Simulation summary

r2SCAN run on Si3C2Sn (P3m1), at 12 GPa finished: computed energy gap = 0.00 eV
r2SCAN+rVV10 run on C2H6Cl5TaTe (Cmc21), at 3 gigapascals finished: computed energy gap = 1.87 eV
AK13 run on C4H5N2O3P (P21/c), at 3 GPa finished: computed energy gap = 2.65 eV
HSE12s run on barium strontium copper arsenide (Ba2SrCu3As3) (R32), R32 ordering, 42% unlike pairs (remark: doubtful) finished: computed energy gap = 0.38 eV
r2SCAN run on La2Fe17 intermetallic (R-3m), (0001) in-plane biaxial strain of +2%, no out-of-plane cell relaxation finished: computed energy gap = 0.00 eV
AM05 run on La4Ag2PbGa (R-3m) finished: computed energy gap = 0.00 eV
CAM-B3LYP run on cesium palladium selenide (Cs2PdSe2) (Immm) finished: computed energy gap = 4.79 eV
LDA run on In2Ga5P6Sb (R3m), biaxially strained by +2.25% in the (0001) plane finished: computed energy gap = 0.00 eV
HSE06 run on ScGeIO6 (P312) (remark: doubtful: the cell's symmetry or starting geometry may have kept it from a lower structure) finished: computed energy gap = 2.37 eV
HSE06 run on Be2Zn2STe3 (R3m), strained +3.38% in shear between [11-20] and [0001] finished: computed energy gap = 1.67 eV
MS0 run on C22H12S4 (P-1), at 3 gigapascals finished: computed energy gap = 1.72 eV
PBEsol run on TlIBr6 (P-1) finished: computed energy gap = 1.50 eV
HSE06 run on SrTiO3 (strontium titanate) (Amm2) finished: computed energy gap = 3.41 eV [expt.: SrTiO3 (Pm-3m): band gap 3.2 eV (bulk)]
HSE06 run on PtAgCuAl intermetallic (Pmmm) finished: computed energy gap = 0.00 eV
r2SCAN-L run on SnPb5Se3TeS2 (Cm) finished: computed energy gap = 0.43 eV
MN15 run on WZ gallium arsenide, biaxially strained by +3% in the (11-20) plane finished: computed energy gap = 2.01 eV [expt.: GaAs (phase not stated): band gap 1.43 eV (low-temperature grown)]
MS1 run on Sn2GeSi5 (Amm2) finished: computed energy gap = 0.74 eV
optB88-vdW run on Cs2NaSbClF5 (I4mm), lattice parameters set to Cs2NaFeClF5 values finished: computed energy gap = 3.96 eV
HSE06@PBE run on low quartz (silica) finished: computed energy gap = 7.67 eV [expt.: band gap 9.0 eV (quartz, approximate)]
rSCAN run on barium iron platinum oxide (BaFePtO6) (P-31c), treated as non-magnetic finished: computed energy gap = 0.00 eV
HSE06 run on Ta5Mn4Ni intermetallic (P4/mmm), biaxially strained by +3% in the (001) plane finished: computed energy gap = 0.00 eV
revM06 run on pyrochlore-type indium disilicate, biaxially strained by +1% in the (001) plane finished: computed energy gap = 5.74 eV
HSE06 run on GdOH (R-3m), biaxially strained by +1.5% in the (0001) plane finished: computed energy gap = 3.71 eV
r2SCAN+SOC run on RhSn2 (Cmce), +2% uniaxial strain along [100] finished: computed energy gap = 0.00 eV [expt.: unstrained RhSn2 (C16, I4/mcm): band gap 0 eV (a metal, no gap)]
LDA run on double perovskite Sr2CoNbO6 (Fm-3m) finished: computed energy gap = 0.37 eV
HSEsol run on Ni2AuCuIn8 intermetallic (P422), strained +0.75% in shear between [001] and [110] finished: computed energy gap = 0.00 eV
r2SCAN run on zirconium tin selenide (ZrSnSe4), free-standing 2D crystal, under an in-plane biaxial strain of +1% (remark: doubtful: the gap is so narrow that the bands may be crossed or inverted) finished: computed energy gap = 0.02 eV
mBEEF run on bcc Sn (Im-3m), at 1.5 GPa finished: computed energy gap = 0.00 eV [expt.: Sn (α) at ambient pressure: band gap 0.0 eV (300 K, direct)]
M06 run on Be3Zn3Se4Te2 (P3m1) finished: computed energy gap = 2.71 eV
HSE06+D3 run on CH5NS2 (Pc), at 4 gigapascals finished: computed energy gap = 2.18 eV
r2SCAN run on Ti2Co3Al (P4/mmm), -1.5% biaxial strain in the (001) plane finished: computed energy gap = 0.00 eV
mBJ run on yttrium gallium oxide (Y3GaO6) (Cmc21), (001) in-plane biaxial strain of +2%, no out-of-plane cell relaxation finished: computed energy gap = 5.75 eV [expt.: unstrained Y3GaO6 (Cmc21): band gap 5.49 eV (powder, UV-visible absorption)]